- strontium hexafluorogermanate (SrGeF6) (space group Fm-3m, cubic), biaxial ε∥ = -2.4%, (111) plane: SevenNet-0 (machine-learned potential) strain energy Es 2.635 meV/atom, mean in-plane normal stress in the tension-positive convention -0.919 GPa
- L12 Rh3Nb, -3% (111) biaxial strain, out-of-plane dimension fixed: PBEsol calculated Eg 0.00 eV
- indium(II) sulfide (InS) (space group R-3m, rhombohedral): r2SCAN+rVV10 cell volume per atom 26.4 Å³ per atom; vs observed: InS (Pnnm): volume = 23.29 Å³/atom (diffraction)
- FePdOTe (space group P4/nmm, tetragonal): MACE-MPA-0 (machine-learned potential) elastic stiffness c11 173.8 GPa, elastic stiffness c12 117.4 GPa, elastic stiffness c13 49.30 GPa, elastic stiffness c33 104.3 GPa, elastic stiffness c44 5.63 GPa, isotropic Poisson ratio (VRH) 0.385
- RbK2ReO4 (space group I-4): G0W0+BSE binding energy Eb of the lowest-energy direct exciton 2.731 eV, excitation energy of the lowest-lying bright excitonic state 4.236 eV
- Cu2Ir3La (space group P6/mmm, hexagonal): PBEsol electron-phonon resistivity at 300 K 40.7 μΩ-cm
- Ra4Ba2As3I3 (space group P-1, triclinic): PET-MAD-S 1.6 (machine-learned potential) Hill-averaged shear modulus GH 9.94 GPa, polycrystalline Young's modulus (Hill) 25.87 GPa, highest Γ-point phonon frequency of the simulation cell 142.2 1/cm, mixing energy relative to Ra2AsI and Ba2AsI in the R-3m structure -30.47 meV/atom, isotropic Poisson ratio (VRH) 0.302, longitudinal wave speed cL in a polycrystal 2.533 km s⁻¹
- AlIn2P2As (space group I-4m2, tetragonal), biaxial ε∥ = +1.6%, (001) plane: GFN1-xTB (tight binding) strain energy Es 2.636 meV/atom, mean in-plane normal stress in the tension-positive convention 1.054 GPa
- AuCaP (space group P6_3/mmc, hexagonal): LDA E_form -0.97 eV/atom
- Ga3InAs2Sb2 (space group Amm2, orthorhombic): PBEsol cell volume per atom 27.0 Å³ per atom
- AuKRbP (space group P2_1/m, monoclinic): r²SCAN cell volume per atom 29.7 Å³ per atom
- AsF3 (space group Pna21): rVV10 (remark: without LO-TO splitting) highest phonon wavenumber at q = 0 (without LO–TO splitting) 643 1/cm
- AlGa7N5As3 (space group P3m1, trigonal), biaxial ε∥ = -1.5%, (0001) plane: HSE06 mean density of states in a window of roughly ±0.4 eV centred on EF 0.057 states/eV per atom, strain energy Es 5.664 meV/atom, mean in-plane normal stress in the tension-positive convention -4.143 GPa
- Sr2LiNa3Se4 (space group Cm, monoclinic): PET-MAD-S 1.6 (machine-learned potential) vt (polycrystal) 2.361 km s⁻¹, elastic-constant Debye temperature TD 260.9 K
- LuHBr2 (space group P6_3/mmc, hexagonal): r2SCAN+D3(BJ) (remark: without LO-TO splitting) highest phonon wavenumber at q = 0 (without LO–TO splitting) 1171 1/cm
- AgB (space group I4/mmm): PBEsol calculated Eg 0.00 eV
- BaCa2P2 (space group P-3m1): HSE06 cell volume per atom 30.8 Å³ per atom
- In2Ga5As7 (space group R3m): PET-OMAD-S (machine-learned potential) (remark: without LO-TO splitting) highest phonon wavenumber at q = 0 (without LO–TO splitting) 261 1/cm
- RhPtZnCd (space group Pmmm): r2SCAN+D3(BJ)-ATM mean density of states in a window of roughly ±0.2 eV centred on EF 0.256 states/eV per atom
- RhCdTlF6 (space group P312, trigonal): PBEsol (remark: without LO-TO splitting) highest phonon wavenumber at q = 0 (without LO–TO splitting) 496 1/cm
- CsCl-type potassium hydride (space group Pm-3m, cubic), biaxial ε∥ = +1.2%, (001) plane: PBEsol lowest ω_opt(Γ) (< 0 if imaginary) 397.0 1/cm, mean high-frequency relative permittivity 3.215, zero-frequency electronic refractive index (directional average) 1.793, birefringence Δn (ne − no) -0.004; vs observed: unstrained KH (Fm-3m): refractive index = 1.453 (at 589 nm, 298 K)
- GaRuMg (space group Pmmm, orthorhombic), +2.4% (100) biaxial strain, out-of-plane dimension fixed: r²SCAN (remark: without LO-TO splitting) highest phonon wavenumber at q = 0 (without LO–TO splitting) 286 1/cm
- Sn2TiSe6 (space group C2/m): rVV10 D_calc 5.449 g cm⁻³, average nearest-neighbour interatomic distance 2.682 Å, unit cell dimension a 13.53 Å, length of lattice vector b 3.830 Å, unit-cell parameter c 9.131 Å, cell angle beta (conventional cell) 102.0 °
- Al3La2Ge (space group Pmm2, orthorhombic): PBEsol cell volume per atom 23.7 Å³ per atom